formula & space group & system & functional & remark & result & expt. \\
\hline
wurtzite ZnSe & P63mc & Al substituting for Zn, under +2% of biaxial strain in the (0001) plane, 8.33% Al & DFT (PBE) & - & unit-cell parameter a 4.131 Å; lattice parameter c 6.594 Å; ⟨d⟩ from the doped site to its 4 NNs 2.468 Å; volume change per atom 0.525 % & - \\
FeOCl & Pmmn & - & rVV10 & not the ground state & mean atomic volume 16 Å^3/atom & volume 16.47 Å³/atom (diffraction) \\
(010)-oriented PtNiGeSi surface & Pmn2_1 & d_slab = 10.8 Å & DFT (PBE) & doubtful: it includes the strain energy of another functional's geometry & surface energy 1.3 J/m^2 & - \\
(11-20)-oriented RuIr surface & P-6m2 & d_slab = 5.4 Å & DFT-LDA & - & mean density of states in a window of roughly ±0.2 eV centred on EF 1.587 states/eV per atom & - \\
half-Heusler ScNiSb & F-43m & neutral scandium on the nickel site, 24-atom simulation cell, with respect to the elemental phases & r2SCAN+rVV10 & doubtful: it includes the strain energy of another functional's geometry & E_form 4.5 eV & - \\
Co2Ni2HfZrSi4 & C222 & - & DFT (PBEsol) & - & formation enthalpy -0.8 eV per atom & - \\
(110)-oriented antifluorite potassium oxide surface & - & d_slab = 4.5 Å & HSE06 hybrid DFT & - & theoretical minimum direct band gap 1.723 eV & - \\
HfNb3N4 & Pm-3m & - & LAK & - & mean density of states in a window of roughly ±0.4 eV centred on EF 0.440 states/eV per atom & - \\
Zn5S4Te & Cm & selenium atom occupying a sulfur lattice site (site 2 of 4), 1 of 12 replaced & AM05 & doubtful: it includes the strain energy of another functional's geometry & energy of substitution 0.4 eV & - \\
(101)-oriented SrCo2As2 surface & I4/mmm & d_slab = 7.4 Å & DFT (PBE) & - & mean density of states in a window of roughly ±0.2 eV centred on EF 0.572 states/eV per atom & - \\
Ba2SnO4 (barium orthostannate) & - & (001)-cut slab, ≈13 Å thick, Ba → Pb substitution at the outermost Ba sites & r2SCAN meta-GGA & - & ionization potential 5.3 eV & - \\
TaW3S4Se4 & P3m1 & Nb substituting for W (site 3 of 3), 1 in 9 & PBE+D3(BJ) & doubtful & mean density of states in a window of roughly ±0.4 eV centred on EF 0.281 states/eV per atom & - \\
SrGaAl & - & (11-20)-cut slab, ≈11 Å thick, Al → In substitution at the outermost Al sites & AM05 & - & mean density of states in a window of roughly ±0.2 eV centred on EF 0.806 states/eV per atom & - \\
(010)-oriented Ga5P4As surface & Cm & d_slab = 7.8 Å & HSE06@PBE & - & theoretical minimum direct band gap 2.162 eV & GaP0.8As0.2 (alloy, F-43m): smallest direct gap 2.44 eV (polycrystal, 1e+17 carriers per cm³, 300 K, electroreflectance) \\
Al2In2GaP3As2 & Pm & - & DFT-LDA & - & average electron effective mass 0.11 mₑ & - \\
BaSrNb2O6 & Fm-3m & lanthanum atom occupying a strontium lattice site, 1 of 4 replaced & DFT (PBE) & - & unit-cell parameter a 8.197 Å; ⟨d⟩ from the doped site to its 12 NNs 2.860 Å; volume change per atom 0.154 % & - \\